PBEsol predicts that normal spinel Mg2TiO4 has a bulk modulus of 160 GPa. Experimentally, Mg2TiO4 (Fd-3m) has a bulk modulus of 152 GPa (cubic inverse spinel, ultrasonic measurements).
PBEsol predicts that Al3P2As (Cc) has a bulk modulus of 82 GPa.
MACE-MPA-0+D3(BJ) (machine-learned potential) gives CdHgSeTe (P3m1) a bulk modulus of 41 GPa.
MACE-MPA-0 (machine-learned potential) gives MnFePtNi5 (Immm) a bulk modulus of 202 GPa.
PBE gives rock salt ZrC (Fm-3m) a bulk modulus of 225 GPa. Experiment gives ZrC (Fm-3m) a bulk modulus of 223 GPa (cubic, polycrystal, 293 K).
PET-OMat-S (machine-learned potential) gives TaWCN (P3m1) a bulk modulus of 342 GPa.
PBE gives fcc Pt a bulk modulus of 250 GPa. In experiments on it, the bulk modulus is 278.3 GPa (298 K, isothermal).
r²SCAN+D3(BJ) predicts that CdHgCl4 (C2/m) has a bulk modulus of 22 GPa.
SevenNet-l3i5 (machine-learned potential) gives Pb3HfZr2O9 (P3m1) a bulk modulus of 116 GPa.
PET-MAD-S 1.6 (machine-learned potential) predicts that SrPt2 (Fd-3m) has a bulk modulus of 120 GPa.
PBEsol predicts that HfSF2 (P4/mmm) has a bulk modulus of 101 GPa.
PET-OMat-S (machine-learned potential) gives B1 InN (at 3 GPa) a bulk modulus of 167 GPa. In the lab, InN (rocksalt, Fm-3m) at ambient pressure shows a bulk modulus of 170 GPa.
PET-OMAD-S+D3(BJ) (machine-learned potential) gives Ga7AlP3As5 (Cm) a bulk modulus of 75 GPa.
PBE predicts that IrCu (P-6m2) has a bulk modulus of 231 GPa.
PET-MAD-S 1.6 (machine-learned potential) gives Al2NP (P-4m2) a bulk modulus of 134 GPa.
LDA predicts that SbTe (P-3m1) has a bulk modulus of 45 GPa.
LDA gives half-Heusler TaFeSb (F-43m) a bulk modulus of 210 GPa.
SevenNet-l3i5 (machine-learned potential) predicts that Sn2GeSi5 (P3m1) has a bulk modulus of 58 GPa.
PBEsol predicts that GaAl2N3 (I-4m2) has a bulk modulus of 198 GPa.
LDA gives cubic perovskite LaAlO3 a bulk modulus of 218 GPa. Measurements on LaAlO3 (R-3c) find a bulk modulus of 195.8 GPa (average of Carpenter et al.'s measured elastic constants).
rev-vdW-DF2 gives LiPdCd2 (Fm-3m) (at 5 GPa) a bulk modulus of 104 GPa.
PBEsol+D3 predicts that LiZnN (F-43m) has a bulk modulus of 105 GPa.
PBE predicts that rock salt BaTe (Fm-3m) has a bulk modulus of 29 GPa. When it is measured, the bulk modulus is 34.1 GPa (298 K, isothermal).
r²SCAN gives zinc blende NbN (F-43m) a bulk modulus of 241 GPa. Experimentally, NbN (hexagonal epsilon-NbN, P63/mmc) has a bulk modulus of 360 GPa (powder, synchrotron XRD in diamond-anvil cell).
PBEsol predicts that NiZn (P4/mmm) (on the lattice of PdZn) has a bulk modulus of 63 GPa.
PBEsol gives MgSiN2 (P3m1) a bulk modulus of 159 GPa. Experiment gives MgSiN2 (Pna21) a bulk modulus of 184 GPa (powder).
MACE-MPA-0 (machine-learned potential) predicts that BiAlSe3 (R3c) has a bulk modulus of 45 GPa.
PBEsol gives S (P3121) a bulk modulus of 12 GPa. As measured, S (orthorhombic, Fddd) has a bulk modulus of 7.7 GPa.
PBEsol predicts that Tl2BiSbTe4 (C2/m) has a bulk modulus of 36 GPa.
PET-MAD-S 1.6 (machine-learned potential) predicts that HfVCN (R3m) has a bulk modulus of 253 GPa.
SevenNet-0 (machine-learned potential) predicts that ScTaC2 (R-3m) has a bulk modulus of 242 GPa.
SevenNet-l3i5 (machine-learned potential) predicts that SnGe4C (C2) has a bulk modulus of 32 GPa.